We ran DFT (PBEsol) on Ba2LaTaO6 [R-3] (-3% biaxial strain in the (0001) plane) and found that its volume is 15.6 Å³/atom.

We ran DFT (LDA) on Mg$_2$La$_2$Ag$_3$AuAl$_2$ [C2] and found that its density of electronic states g(E) within roughly 0.2 eV on either side of the Fermi level is 0.767 states/eV per atom.

We ran DFT (LDA) on Na2PdS2 [Cmc21] and found that its harmonic mean of the directional hole effective masses is 1.617 m0.

When Hf4SiGe3 [Pm] is calculated with PET-OMat-S (machine-learned potential), the modulus of rigidity (Hill average) is 64.09 GPa, the aggregate Young's modulus Y (VRH) is 164.9 GPa, the highest Γ-point phonon frequency of the simulation cell is 337.8 1/cm, the enthalpy of mixing ΔH$_{mix}$ from the Pnma end members HfSi and HfGe is 7.074 meV atom⁻¹, the VRH Poisson's ratio is 0.287 and the longitudinal wave velocity of the polycrystalline aggregate is 4.424 km/s.

When InAl2N3 [Imm2] (+0.5% biaxial strain in the (010) plane) is calculated with hybrid DFT (HSE06), the calculated energy band gap is 2.91 eV.

We ran HSE06+BSE on SrTeF$_6$ [Fm-3m] and found that its lowest direct exciton binding energy is 1.847 eV, its optical gap (lowest bright exciton) is 3.846 eV and its 589 nm refractive index with excitonic contributions included is 1.588.

We ran DFT (LDA) on YSc$_2$In$_3$S$_6$ [C2/m] and found that its harmonic mean of the directional hole effective masses is 0.278 m0.

We ran HISS on ZrTiNi4Si4 [Cmmm] and found that its calculated energy band gap is 0.00 eV.

When Au2SnSb [R-3m] is calculated with MACE-MPA-0 (machine-learned potential), the C$_{44}$ is 28.51 GPa, the VRH Poisson's ratio is 0.421, the longitudinal wave velocity of the polycrystalline aggregate is 2.677 km/s, the isotropic aggregate V$_S$ is 0.987 km/s and the θ$_D$^el is 115.7 K.

We ran MACE-MPA-0+D3(BJ) (machine-learned potential) on AgCdPO$_4$ [I-4] and found that its C$_{11}$ is 75.12 GPa, its C$_{12}$ is 76.50 GPa, its C$_{13}$ is 53.59 GPa, its C$_{33}$ is 45.86 GPa and its C$_{44}$ is 8.58 GPa.

We ran DFT (PBEsol) on Zr$_2$CoNi [P2$_1$/m] (8 GPa) and found that its minimum optical phonon frequency ω$_{min}$ at the Γ point (imaginary modes negative) is 98.51 1/cm.

We ran PET-OMAD-S+D3(BJ) (machine-learned potential) on Rb$_2$HSeI [P2$_1$/m] (remark: doubtful: it relaxed to a cell whose proportions differ from the given one's by over 8%) and found that its modulus of rigidity (Hill average) is 5.17 GPa, its aggregate Young's modulus Y (VRH) is 13.49 GPa, its VRH Poisson's ratio is 0.305, its longitudinal wave velocity of the polycrystalline aggregate is 2.159 km/s, its isotropic aggregate V$_S$ is 1.143 km/s and its θ$_D$^el is 120.2 K.

We ran DFT (PBEsol) on L12 ZrPt$_3$ (+0.75% (001) biaxial strain) and found that its minimum optical phonon frequency ω$_{min}$ at the Γ point (imaginary modes negative) is 111.9 1/cm.

When Cs$_3$RbPd$_2$Te$_4$ [C2] (2 GPa) is calculated with DFT (r2SCAN) (remark: doubtful), the average high-frequency dielectric constant is 6.740 and the long-wavelength refractive index n$_∞$ averaged over polarisation directions is 2.596.

When Hf$_2$TiCoV$_4$Ge$_4$ [Amm2] is calculated with PET-OMat-S (machine-learned potential) (remark: without LO-TO splitting), the highest Γ-point phonon frequency is 307 1/cm.

We ran DFT (PBEsol) on KIBr$_2$ [P6$_3$/mmc] and found that its harmonic mean of the directional hole effective masses is 1.878 m0, its C$_{11}$ is 8.65 GPa, its C$_{12}$ is 6.22 GPa, its C$_{13}$ is 8.51 GPa and its C$_{33}$ is 21.81 GPa.

We ran PET-OMAD-S (machine-learned potential) on ScMo$_2$B$_4$ [Immm] and found that its minimum optical phonon frequency ω$_{min}$ at the Γ point (imaginary modes negative) is 156.8 1/cm.

We ran DFT (PBEsol) on GaAsO$_4$ (gallium(III) arsenate) [Cmmm] and found that its harmonic mean of the directional hole effective masses is 1.298 m0, its modulus of rigidity (Hill average) is 111.7 GPa, its aggregate Young's modulus Y (VRH) is 283.2 GPa, its VRH Poisson's ratio is 0.267, its longitudinal wave velocity of the polycrystalline aggregate is 7.685 km/s and its isotropic aggregate V$_S$ is 4.330 km/s.

When Mn$_2$CdSi [P4/mmm] is calculated with optPBE-vdW (remark: without LO-TO splitting), the highest Γ-point phonon frequency is 340 1/cm.

When Ga$_4$BAs$_3$Sb$_2$ [Cm] is calculated with DFT (r2SCAN) (remark: without LO-TO splitting), the highest Γ-point phonon frequency is 576 1/cm.

We ran DFT (r2SCAN) on Ga$_2$Al$_2$PSb$_2$As [C2] (remark: doubtful) and found that its average high-frequency dielectric constant is 10.96 and its long-wavelength refractive index n$_∞$ averaged over polarisation directions is 3.310.

We ran DFT (r2SCAN) on TaAu$_5$ [C2/m] ((001) in-plane biaxial strain of +3%, no out-of-plane cell relaxation) (remark: without LO-TO splitting) and found that its highest Γ-point phonon frequency is 141 1/cm.

We ran DFT (PBEsol) on AuCd [Pnma] and found that its minimum optical phonon frequency ω$_{min}$ at the Γ point (imaginary modes negative) is 51.28 1/cm.

We ran DFT (PBEsol) on CaHf$_2$Pt$_3$ [P4/mmm] and found that its bulk modulus B$_0$ is 120 GPa.

When InGa$_4$N$_5$ [R3m] is calculated with PET-MAD-S 1.6+D3(BJ) (machine-learned potential), the modulus of rigidity (Hill average) is 91.70 GPa, the aggregate Young's modulus Y (VRH) is 235.0 GPa, the C$_{11}$ is 326.8 GPa, the C$_{12}$ is 111.2 GPa, the C$_{13}$ is 88.62 GPa and the C$_{33}$ is 383.4 GPa.

When Mg$_3$BeS$_2$Se$_2$ [R3m] is calculated with DFT (r2SCAN), the static ε$_r$ is 8.9.

When hexagonal boron nitride (under uniaxial strain of -0.75% in the [1-100] direction) is calculated with DFT (LDA), the volume is 8.7 Å³/atom. Experiment gives unstrained BN (P63/mmc) a volume of 9.04 Å³/atom (diffraction).

We ran r²SCAN+D3(BJ) on Ti2HfIn [Cmmm] and found that its density of electronic states g(E) within roughly 0.4 eV on either side of the Fermi level is 1.059 states/eV per atom.

When K$_3$ZnF$_6$ [P-1] (-3% (001) biaxial strain) is calculated with DFT (PBEsol), the volume is 15.9 Å³/atom.

When AlB2-type VB2 [P6/mmm] (+1.5% shear strain between [0001] and [1-100]) is calculated with DFT (PBEsol) (remark: without LO-TO splitting), the highest Γ-point phonon frequency is 945 1/cm.

When Zr$_2$TiNi [P4/mmm] is calculated with SOGGA, the ΔH$_f$ is -0.18 eV atom⁻¹.

When CuAl2-type Ta$_2$Ni is calculated with DFT (PBEsol), the density of electronic states g(E) within roughly 0.4 eV on either side of the Fermi level is 0.910 states/eV per atom and the highest Γ-point phonon frequency of the simulation cell is 345.8 1/cm.